tellurium disulfide [R3̄m, No. 166] by HSEsol => calculated minimum direct band gap 1.037 eV
Zn₂Si [P3̄m1, No. 164] by PBEsol => density of states N(E) averaged over approximately EF ± 0.2 eV 0.308 states/eV per atom, average band velocity magnitude at EF 12.78 10⁵ m/s, C11 107.3 GPa, C12 81.97 GPa, C13 88.71 GPa, C33 101.1 GPa
MgTeO₄ [I4̄, No. 82] by r2SCAN => CBM effective mass 0.73 m₀
Sc2In3N5 [Imm2] by PBEsol => CBM effective mass 0.25 m₀
MnCo3 [Pm-3m] by LDA => mean atomic volume 10 Å^3/atom
Hf₂VS₃Se₃ [R3, No. 146] by TPSS => calculated E_gap 0.0 eV
La2W2O9 [P-1] by PBEsol => calculated E_gap 3.0 eV
Mg₄S₃O₅ [R3, No. 146] by r²SCAN+D3(BJ)-ATM => mean high-frequency relative permittivity 4.174, long-wavelength refractive index n∞ averaged over polarisation directions 2.043, optical birefringence (extraordinary minus ordinary) 0.014
Nb₄B₂SnS [P6̄m2, No. 187] by HSE06 => mean atomic volume 15 Å^3/atom
PbCdSnS₃ [P3m1, No. 156] by PBEsol => length of lattice vector a 4.031 Å, c-axis lattice parameter 9.798 Å, crystallographic density Dx 6.438 g/cm^3, average nearest-neighbour interatomic distance 2.809 Å
NbTi₃C₄ [Cmmm, No. 65] by PBEsol => room-temperature resistivity 15 μΩ cm
Pb₆Se₄S [C2, No. 5] by r2SCAN => crystallographic density Dx 7.992 g/cm^3, average nearest-neighbour interatomic distance 3.003 Å, length of lattice vector a 7.320 Å, b 12.84 Å, c-axis lattice parameter 7.460 Å, conventional unit-cell parameter β 109.4 °
TaMoSi₃C₅ [R3m, No. 160] by LAK (remark: doubtful: it includes the strain energy of another functional's geometry) => ΔHf 0.1 eV per atom
BaCdCu₂P₂ [P3̄m1, No. 164], at the lattice parameters of BaMgCu₂P₂ by HSE06 => lowest optical phonon frequency at Γ (imaginary shown as negative) 85.20 cm^-1
Ac4N2Se2O [Cm] by r2SCAN (remark: doubtful: the cell and its end members may not have kept one structure) => excess enthalpy over a mechanical mixture of C2/m Ac₄N₂O₃ and C2/m Ac₄N₂Se₃ 10.82 meV atom⁻¹
Ca2YS3 [P-3m1], -1.5% uniaxial strain along [0001] by PBEsol => calculated E_gap 0.0 eV
MoRu₂ [C2/c, No. 15], at the lattice parameters of MoNi₂ by SOGGA => density of states N(E) averaged over approximately EF ± 0.2 eV 0.686 states/eV per atom
CaAu2O4 [I41/a] by HISS+SOC => calculated E_gap 4.2 eV
KCdSb [P6₃/mmc, No. 194] by WC (remark: doubtful: it includes the strain energy of another functional's geometry) => ΔHf -0.4 eV per atom
Ta₂WB₂ [P4/mbm, No. 127] by PBEsol+SOC => density of states N(E) averaged over approximately EF ± 0.2 eV 0.188 states/eV per atom
Zn₃Ru [P6₃/mmc, No. 194] by PBEsol => bulk modulus 157 GPa
strontium zincate [P3₁21, No. 152] by AM05 => mean atomic volume 15 Å^3/atom [lab value: SrZnO2 (Pnma): volume 13.90 Å³/atom (diffraction)]
Li2BaSrP2 [Imm2] by LDA => ΔHf -1.0 eV per atom
TaNb₂Mo₅ [I4/mmm, No. 139] by HSE06 => bulk modulus 253 GPa
PtRh₂ [I4/mmm, No. 139] by HSE12+SOC => calculated E_gap 0.0 eV
Zr₂SSe₂Te [Cm, No. 8] by r²SCAN+D3(BJ)-ATM (remark: doubtful: the gap is so narrow that the bands may be crossed or inverted) => calculated minimum direct band gap 0.212 eV
HfCo₂ZnGe₂ [P3̄m1, No. 164] by PBEsol (remark: without LO-TO splitting) => maximum zone-center phonon frequency (no LO-TO splitting) 277 cm^-1
In₂AlGaAs₂Sb₂ [Pm, No. 6], under biaxial strain of +3% in the (001) plane by optB88-vdW (remark: without LO-TO splitting) => maximum zone-center phonon frequency (no LO-TO splitting) 299 cm^-1
TiWGe₂Si₂ [C2, No. 5] by PBEsol => polycrystalline longitudinal sound velocity 6.109 km s⁻¹, polycrystalline transverse sound velocity 3.603 km s⁻¹, Debye temperature from elastic wave velocities 488.9 K
Tl₂PBi [I4̄2d, No. 122] by MACE-MPA-0 (machine-learned potential) => C44 9.50 GPa, Poisson's ratio (Voigt–Reuss–Hill average) 0.394, polycrystalline longitudinal sound velocity 2.415 km s⁻¹, polycrystalline transverse sound velocity 1.010 km s⁻¹, Debye temperature from elastic wave velocities 104.8 K
Sc₂SnSiO₇ [Cm, No. 8] by r2SCAN => calculated minimum direct band gap 4.835 eV
Mg₂CdZn₂Se₅ [I4̄m2, No. 119] by r2SCAN => CBM effective mass 0.16 m₀